Task: estimate the SevenNet-l3i5 (machine-learned potential) result for NbO₆Sr₂Zr in P4/mmm.
Answer: bulk modulus 160 GPa

Q: What does MACE-MPA-0 (machine-learned potential) give for CuMnSeTe in Cm?
A: The bulk modulus is 63 GPa.

Q: What does SevenNet-0 (machine-learned potential) give for As₂O₇Os₂ in Fd3̄m?
A: The bulk modulus is 233 GPa.

Task: estimate the r2SCAN meta-GGA result for GaBP2 in P-4m2.
Answer: bulk modulus 121 GPa

Q: What does GFN1-xTB (tight binding) give for Co₃RuSi₈ in C2/m?
A: The bulk modulus is 162 GPa.

Task: estimate the r2SCAN+D4 result for zinc-blende GaSb.
Answer: bulk modulus 54 GPa
In the lab, it shows a bulk modulus of 56.3 GPa (zincblende).

Task: estimate the PET-OMat-S (machine-learned potential) result for Ag₃In₈Ni in C2.
Answer: bulk modulus 54 GPa

Task: estimate the PET-MAD-S 1.6 (machine-learned potential) result for AsCuF₃Li₄ in P6/mmm.
Answer: bulk modulus 43 GPa

Q: What does MACE-MPA-0 (machine-learned potential) give for AlGaPSb in Pmm2 (fixed GaAlAsSb cell)?
A: The bulk modulus is 46 GPa.

Task: estimate the SevenNet-0 (machine-learned potential) result for Fe₃Mn₂Ni₄Pd in P4mm.
Answer: bulk modulus 134 GPa

Task: estimate the MACE-MPA-0 (machine-learned potential) result for Ba2SnPbO6 in P4/mmm.
Answer: bulk modulus 113 GPa

Q: What does PET-OMat-S (machine-learned potential) give for CdHgSe₃Zn in Imm2?
A: The bulk modulus is 47 GPa.

Task: estimate the MACE-MPA-0 (machine-learned potential) result for CoNiRu in I4mm.
Answer: bulk modulus 227 GPa

Task: estimate the PET-MAD-S 1.6+D3(BJ) (machine-learned potential) result for tausonite (O₃SrTi).
Answer: bulk modulus 179 GPa
Measurements on O3SrTi (Pm-3m) find a bulk modulus of 183 GPa (cubic, polycrystal, 293 K).

Task: estimate the DFT (PBEsol) result for O₄PV in Cmmm (remark: not the ground state).
Answer: bulk modulus 264 GPa

Task: estimate the GFN1-xTB (tight binding) result for NbS₄W in P6̄m2.
Answer: bulk modulus 57 GPa

Q: What does DFT (PBE) give for cubic PbZrO3 in Pm-3m?
A: The bulk modulus is 157 GPa.
In the lab, PbZrO3 (orthorhombic (I), Pbam) shows a bulk modulus of 154 GPa (Birch-Murnaghan fit with K' fixed at 4, high-pressure X-ray diffraction).

Q: What does rSCAN give for diamond cubic Si in Fd-3m?
A: The bulk modulus is 97 GPa.
In experiments on Si (Fd-3m), the bulk modulus is 99 GPa (diamond).

Task: estimate the PW91 result for hcp Pd in P63/mmc (started as hcp).
Answer: bulk modulus 174 GPa
Experiment gives Pd (fcc, Fm-3m) a bulk modulus of 181 GPa (298 K).

Task: estimate the rigid-ion Morse (force field) result for MgNi₂O₃ in P3̄m1.
Answer: bulk modulus 185 GPa

Task: estimate the MACE-MPA-0 (machine-learned potential) result for Co₄PdPt₂Ru in P2/m.
Answer: bulk modulus 215 GPa

Q: What does rVV10 give for Cl₂Pb in P3m1?
A: The bulk modulus is 21 GPa.
Measurements on Cl2Pb (Pnma) find a bulk modulus of 34 GPa (powder, high-pressure XRD equation of state).

Q: What does MACE-MPA-0 (machine-learned potential) give for Ti3Co3Ge2Si in P-62m?
A: The bulk modulus is 182 GPa.

Task: estimate the PET-OMat-S (machine-learned potential) result for NiAg in P4/mmm.
Answer: bulk modulus 132 GPa